DFT results

LiLu2Pt in Fm-3m, on the lattice of LiSc2Pt by r2SCAN => mean NN distance 2.852 Å, average distance from the Lu site to its 8 nearest neighbors 2.852 Å
trigonal ordered InSe₀.₇₅S₀.₂₅ in P3m1, biaxially strained by -1% in the (0001) plane by MACE-MPA-0+D3(BJ) (machine-learned potential) => ΔE vs. the undeformed cell 1.773 meV atom⁻¹, average in-plane stress (tensile positive) -0.975 GPa
GaB2N2Sb in Cm, at 8 GPa by rVV10 => calculated electronic band gap 0.00 eV
rhombohedral LaOF in R3̄m by PBEsol => lowest zone-center optical phonon frequency (negative if imaginary) 101.8 1/cm, mean high-frequency relative permittivity 3.666, static refractive index n(0) averaged over directions 1.915, birefringence (ne − no) -0.080
BN in P-6m2, +4.5% biaxial strain in the (0001) plane, other dimensions held by vdW-DF (remark: without LO-TO splitting) => ω_max(Γ) 1117 1/cm; vs experiment: unstrained BN (hexagonal, AA' stacking, P63/mmc): highest zone-centre phonon = 1367 cm⁻¹ (infrared spectroscopy)
InBi in P4/nmm, +2.4% uniaxial strain along [001] by PET-OMat-S (machine-learned potential) => atomic volume 31.7 Å³/atom; vs experiment: unstrained InBi (P4/nmm): volume = 29.88 Å³/atom (diffraction)
monoclinic HfWMo₂N₄ in P2/m by PET-OMat-S (machine-learned potential) => heat of formation -0.67 eV/atom
InAlPAs in Pmm2, +5.4% shear strain between [100] and [010] by r²SCAN0 => calculated minimum direct band gap 2.441 eV
rhombohedral ordered ZnSe₀.₅Te₀.₅ in R3̄m by PBEsol => calculated electronic band gap 0.00 eV; vs experiment: ZnSe0.5Te0.5 (alloy, F-43m): band gap = 2.12 eV
tetragonal PbSnO₃ in P4mm by PBE (remark: without LO-TO splitting) => ω_max(Γ) 604 1/cm
tetragonal ordered PbZr₀.₅Ti₀.₅O₃ in P4mm by PBEsol => energy relative to the Amm2 phase -11.56 meV atom⁻¹
tetragonal LuTaO₄ in P4̄m2, external pressure of 3 GPa by PET-OMAD-S (machine-learned potential) => atomic volume 10.9 Å³/atom; vs experiment: LuTaO4 (P2/c) at ambient pressure: volume = 11.92 Å³/atom (diffraction)